DFT results

Compound	Symmetry	Method	E_f [eV atom⁻¹]	experiment
Cs2AgBiBr6 double perovskite	-	r²SCAN	-1.3	-
β-Na2S2	P6_3/mmc	PBEsol	-0.8	formation enthalpy = -398 kJ/mol (powder, 298.15 K, experimental value quoted from the National Bureau of Standards tables)